Crystal & Symmetry & Functional & Remark & Volume [Å³/atom] & expt. \\
\hline
Cu$_{6}$NiPt & C2/m, no. 12 & r2SCAN & - & 12 & - \\
Pt$_{5}$Zn & P4/mmm, no. 123 & PET-OMat-S (machine-learned potential) & - & 15 & - \\
Ba$_{3}$BiIn$_{2}$Sb$_{3}$ & Cm, no. 8 & r2SCAN & - & 38 & - \\
CuMnBiSe3 & P21/m & MACE-MPA-0 (machine-learned potential) & not the ground state & 23 & - \\
Cs$_{2}$P$_{3}$ & Fmmm, no. 69 & AM05 & - & 36 & volume 35.29 Å³/atom (diffraction) \\
Al$_{2}$CdSc & I4/mmm, no. 139 & PBEsol & - & 18 & - \\
Fe$_{2}$NbTi$_{3}$ & P4/mmm, no. 123 & PBEsol & - & 14 & - \\
O$_{4}$WZn & P2$_{1}$/c, no. 14 & SevenNet-0 (machine-learned potential) & - & 12 & O4WZn (P2/c): volume 11.03 Å³/atom (diffraction) \\
ordered Hf$_{0.75}$Zr$_{0.25}$TiAs & Amm2, no. 38 & PBEsol & - & 17 & - \\
AgMg$_{3}$Y$_{4}$ & P4/mmm, no. 123 & PBEsol & - & 25 & - \\
Rh$_{2}$Ta & C2/m, no. 12 & vdW-DF2 & - & 17 & - \\
Ca$_{2}$GeO$_{4}$ & Fddd, no. 70 & BEEF-vdW & - & 15 & Ca2GeO4 (Pnma): volume 14.46 Å³/atom (295 K, diffraction) \\
AgAuBr$_{4}$Cl$_{2}$Cs$_{2}$ & I4/mmm, no. 139 & PET-OMat-S+D3(BJ) (machine-learned potential) & - & 33 & - \\
AuCuV$_{10}$ & C2/m, no. 12 & HSE06 & - & 13 & - \\
Ga$_{2}$Te$_{5}$ & P-1, no. 2 & HSE06+D3 & - & 33 & - \\
Br$_{3}$NaSn & Cmc2$_{1}$, no. 36 & r2SCAN+rVV10 & - & 32 & - \\
S$_{5}$SeZn$_{6}$ & P31m, no. 157 & PBEsol & - & 20 & - \\
Cl$_{3}$LiMn & R-3, no. 148 & LDA & - & 19 & - \\
AgSn$_{5}$ & Cmmm, no. 65 & PBEsol & doubtful: it relaxed to a cell whose proportions differ from the given one's by over 8% & 25 & - \\
Pd$_{4}$Pt$_{4}$Rh & Cm, no. 8 & PET-OMat-S (machine-learned potential) & - & 15 & - \\
La$_{2}$O$_{6}$SnSr & R3, no. 146 & r2SCAN & - & 16 & - \\
Heusler SnPd$_{2}$Tm & - & PET-OMat-S (machine-learned potential) & - & 19 & volume 19.14 Å³/atom (diffraction) \\
CuGaSTe & Cc, no. 9 & MACE-MPA-0 (machine-learned potential) & - & 23 & - \\
ordered Sn$_{0.25}$Ge$_{0.625}$Si$_{0.125}$ & P1, no. 1 & PBEsol & - & 25 & - \\